C6H3Cl3 (space group C2/c), at 4 GPa by HSE06+D3 => calculated lowest direct bandgap 4.228 eV, directional harmonic mean hole mass ⟨1/m_h*⟩⁻¹ 1.384 mₑ
rhombohedral RbCuF6 (space group R-3), same cell size and shape as RbAuF6 by HSE06 hybrid DFT => calculated lowest direct bandgap 2.721 eV, directional harmonic mean hole mass ⟨1/m_h*⟩⁻¹ 7.364 mₑ
orthorhombic In3GaP4 (space group Amm2), +2.25% equibiaxial strain in (001) by HSE06@PBE => calculated lowest direct bandgap 1.046 eV [measured: In0.75Ga0.25P (P63mc): band gap 1.6 eV (nanostructure, 10 K, photoluminescence assigned to band-to-band emission)]
tetragonal CuAlTe2 (space group P42/m) by PBE0-1/3 => calculated lowest direct bandgap 3.942 eV [measured: CuAlTe2 (chalcopyrite, I-42d): band gap 2.06 eV (300 K)]
alpha-SrSiO3 (space group C2/c), -1% equibiaxial strain in (010) by DFT (PBEsol) => calculated lowest direct bandgap 4.719 eV
triclinic C2H5AsO2 (space group P1), at a pressure of 4 GPa by optPBE-vdW => calculated lowest direct bandgap 4.001 eV
C28H16S2 (space group P21/c), at 6 GPa by HSE06+D3(BJ) (remark: doubtful: the cell isn't fully relaxed) => calculated lowest direct bandgap 2.540 eV
Ta2O5 (space group Pnma), on the lattice of V2O5 by r2SCAN meta-GGA => calculated lowest direct bandgap 3.909 eV [measured: unstrained Ta2O5 (Amm2): band gap 4.0 eV (powder, diffuse reflectance)]
rhombohedral LiSbSe2 (space group R-3m) by revPBE0 => calculated lowest direct bandgap 1.875 eV
rhombohedral In4BNP4 (space group R3m), [0001] axis strained uniaxially by -3.6% by HSE06 hybrid DFT => calculated lowest direct bandgap 0.445 eV
orthorhombic IrSiP (space group Pmn21), +0.75% equibiaxial strain in (010) by HSEsol => calculated lowest direct bandgap 1.222 eV
triclinic C16H16N2S4 (space group P-1), at a pressure of 4 GPa by DD-RSH-CAM => calculated lowest direct bandgap 3.646 eV
triclinic Mg4Ge4Te3SSe4 (space group P1) by MN12-SX => calculated lowest direct bandgap 2.280 eV
2H-YCuO2 (space group P63/mmc), +2.4% equibiaxial strain in (10-10) by DD-RSH-CAM => calculated lowest direct bandgap 5.128 eV
trigonal InScAl2N4 (space group P3m1), same cell size and shape as InGaAl2N4 by HSE06 hybrid DFT => calculated lowest direct bandgap 2.852 eV
SnGeO4, 2D sheet by HSE06 hybrid DFT => calculated lowest direct bandgap 4.864 eV
tetragonal BaLa2MnS5 (space group I4/mcm), ferromagnetic (101) planes stacked antiferromagnetically by HSE06 hybrid DFT => calculated lowest direct bandgap 2.351 eV, maximum atom-resolved spin moment 4.322 Bohr magnetons [measured: BaLa2MnS5 (I4/mcm): ordered moment 4.21 μB (for Mn, 7 K, powder neutron diffraction)]
YCuP2Se6 (space group P-31c) by rev-vdW-DF2 => calculated lowest direct bandgap 0.875 eV
θ-Al2O3 (space group C2/m) by DD-r2SCANH => calculated lowest direct bandgap 8.769 eV [measured: Al2O3 (α (sapphire), R-3c): band gap 8.8 eV]
monoclinic RuFeP4 (space group P2/m), +1% equibiaxial strain in (001) by DFT (PBEsol) => calculated lowest direct bandgap 0.481 eV
trigonal Sn2TeSe6 (space group P-31m) by M08-HX => calculated lowest direct bandgap 3.608 eV
MgCd3SeTe3 (space group R3m) by SG4 => calculated lowest direct bandgap 0.818 eV
tetragonal Zn3P2, [001] axis strained uniaxially by +2.4% by PBE0@PBE => calculated lowest direct bandgap 1.817 eV [measured: unstrained Zn3P2 (P42/nmc): band gap 1.5 eV (300 K, direct)]
tetragonal SnPbSeTe (space group P4/nmm), +1.5% equibiaxial strain in (001) by TASK => calculated lowest direct bandgap 0.583 eV